MnVO4 (manganese vanadium oxide) [P21/c, no. 14] by r2SCAN -> mean atomic volume 9.5 Å^3/atom
Ag3CoCl8 (silver cobalt chloride) [R-3, no. 148] by r²SCAN+U -> mean atomic volume 25.3 Å^3/atom
K3Au(CN)2 [P-3m1, no. 164] by r2SCAN -> mean atomic volume 26.5 Å^3/atom
KCoH3 (potassium cobalt hydride) [Pm-3m, no. 221] by r2SCAN -> mean atomic volume 9.6 Å^3/atom
Cs2CaBr4 (cesium calcium bromide) [I4/mmm, no. 139] by HSEsol -> mean atomic volume 40.2 Å^3/atom
lanthanum titanium trioxide [R-3c, no. 167] by r²SCAN+U -> mean atomic volume 12.5 Å^3/atom; vs experiment: LaTiO3 (Pm-3m): volume 12.05 Å³/atom (diffraction)
Au3Tl2In [P63/mmc] by r2SCAN -> mean atomic volume 22.4 Å^3/atom
RbHSe [P4/nmm] by r2SCAN -> mean atomic volume 26.6 Å^3/atom
V6Ir6Be2Ge5 (vanadium iridium beryllium germanide) [P3m1, no. 156], nonmagnetic calculation by r2SCAN -> mean atomic volume 15.2 Å^3/atom
Li2MgI4 (lithium magnesium iodide) [Fd-3m, no. 227] by PBE -> mean atomic volume 33.3 Å^3/atom
AuBe2N (gold beryllium nitride) [P3m1, no. 156] by r2SCAN -> mean atomic volume 10.1 Å^3/atom
SrMnN (strontium manganese nitride) [P42/mmc, no. 131] by r2SCAN -> mean atomic volume 18.6 Å^3/atom
Y2Fe3S6 (yttrium iron sulfide) [C2/m, no. 12] by r2SCAN -> mean atomic volume 20.1 Å^3/atom
Pt2CuZn intermetallic [I4/mmm, no. 139] by r2SCAN -> mean atomic volume 13.8 Å^3/atom
BiPa4Te3 (bismuth protactinium telluride) [Im-3m, no. 229], nonmagnetic calculation by r2SCAN -> mean atomic volume 26.3 Å^3/atom
calcium selenite [P21/c, no. 14] by PBE -> mean atomic volume 15.2 Å^3/atom
Ni3ReO6 (nickel rhenium oxide) [R3, no. 146] by r²SCAN+rVV10 -> mean atomic volume 9.9 Å^3/atom
barium magnesium carbonate [R-3c, no. 167] by r2SCAN -> mean atomic volume 12.2 Å^3/atom; vs experiment: BaMg(CO3)2 (R32): volume 12.21 Å³/atom (diffraction)
ullmannite-type IrSbSe [P213] by PBE -> mean atomic volume 20.5 Å^3/atom
V3TeCl7 [P3m1, no. 156] by r²SCAN+U+rVV10 -> mean atomic volume 24.4 Å^3/atom
LaNiCm2O6 [P-1, no. 2] by r2SCAN -> mean atomic volume 14.0 Å^3/atom
K4TiRuO6 (potassium titanium ruthenium oxide) [Amm2, no. 38] by r2SCAN -> mean atomic volume 16.1 Å^3/atom
Cs2PbSnI6 (cesium lead tin iodide) [Fm-3m, no. 225] by HSEsol -> mean atomic volume 48.0 Å^3/atom
ordered W0.5Mo0.5O3 [P3, no. 143] by r2SCAN -> mean atomic volume 14.9 Å^3/atom